Simulation summary

zircon-type HfSiO4; SevenNet-l3i5 (machine-learned potential); enthalpy of formation: -3.2 eV/atom; vs experiment: formation enthalpy = -2050 kJ/mol (powder, 298 K, drop solution calorimetry)
monoclinic zirconium tantalum silicide Zr2Ta3Si4 (P21/c, no. 14); DFT (r2SCAN); enthalpy of formation: -0.9 eV/atom
tetragonal intermetallic MgAu2Bi (P4/mmm, no. 123); r2SCAN+D4 (remark: doubtful: it includes the strain energy of another functional's geometry); enthalpy of formation: -0.3 eV/atom
LiYS2 (I41/amd); PET-OMAD-S (machine-learned potential); enthalpy of formation: -1.9 eV/atom
Sc4HfTiO10 (Amm2); DFT (PBEsol); enthalpy of formation: -3.6 eV/atom
hexagonal intermetallic La3CoGa3Sn2 (P-62m, no. 189); GAM (remark: doubtful: it includes the strain energy of another functional's geometry); enthalpy of formation: -0.4 eV/atom
trigonal intermetallic Pd2Au3CuSn6 (P-3m1, no. 164); BEEF-vdW (remark: doubtful: it includes the strain energy of another functional's geometry); enthalpy of formation: -0.2 eV/atom
monoclinic lutetium copper oxide Lu2Cu2O5 (C2/m, no. 12); DFT (r2SCAN); enthalpy of formation: -2.4 eV/atom
La2Cu5PdNi4 (Cmmm); DFT (PBEsol); enthalpy of formation: -0.3 eV/atom
CaZn7O8 (P3m1); DFT-LDA (remark: doubtful: it includes the strain energy of another functional's geometry); enthalpy of formation: -1.9 eV/atom
tetragonal potassium thallium selenide KTlSe2 (I4/mcm, no. 140); DFT (r2SCAN); enthalpy of formation: -0.8 eV/atom
orthorhombic titanium gallium carbide Ti3GaC (Cmcm, no. 63); SevenNet-l3i5 (machine-learned potential); enthalpy of formation: -0.7 eV/atom
hexagonal intermetallic SrCuBi (P63/mmc, no. 194); DFT-LDA (remark: doubtful: it includes the strain energy of another functional's geometry); enthalpy of formation: -0.5 eV/atom
rhombohedral CuGaSi2O6 (R3, no. 146); MACE-MPA-0 (machine-learned potential); enthalpy of formation: -2.1 eV/atom
tetragonal In4AlPAs4 (I-4m2, no. 119); DFT (r2SCAN); enthalpy of formation: -0.4 eV/atom
monoclinic Pt4S2Se3Te3 (Pm, no. 6); optB86b-vdW (remark: doubtful: it includes the strain energy of another functional's geometry); enthalpy of formation: -0.4 eV/atom
tetragonal intermetallic Nb8Au (I4/mmm, no. 139); PET-MAD-S 1.6 (machine-learned potential); enthalpy of formation: -0.1 eV/atom
monoclinic ordered ZnTe0.375Se0.625 (Cm, no. 8); r2SCAN+D3(BJ); enthalpy of formation: -0.6 eV/atom
rhombohedral intermetallic SrAu3 (R-3m, no. 166); r2SCAN+SOC (remark: doubtful: it includes the strain energy of another functional's geometry); enthalpy of formation: -0.6 eV/atom
tetragonal Sr2Pb2Sb2O (I4mm, no. 107); DFT (r2SCAN); enthalpy of formation: -1.1 eV/atom
monoclinic Hf2TiSe2Te4 (C2/m, no. 12), two-dimensional crystal, 1L; MACE-MPA-0 (machine-learned potential) (remark: doubtful: it includes the strain energy of another functional's geometry); enthalpy of formation: -1.0 eV/atom
orthorhombic intermetallic Mo3Ag (Cmmm, no. 65); PET-OMat-S (machine-learned potential); enthalpy of formation: 0.2 eV/atom
triclinic cobalt nickel platinum selenide CoNi3Pt4Se16 (P1, no. 1); DFT (r2SCAN) (remark: doubtful: it includes the strain energy of another functional's geometry); enthalpy of formation: -0.4 eV/atom
monoclinic AlIn3AsSb3 (Cm, no. 8); OFR2; enthalpy of formation: -0.2 eV/atom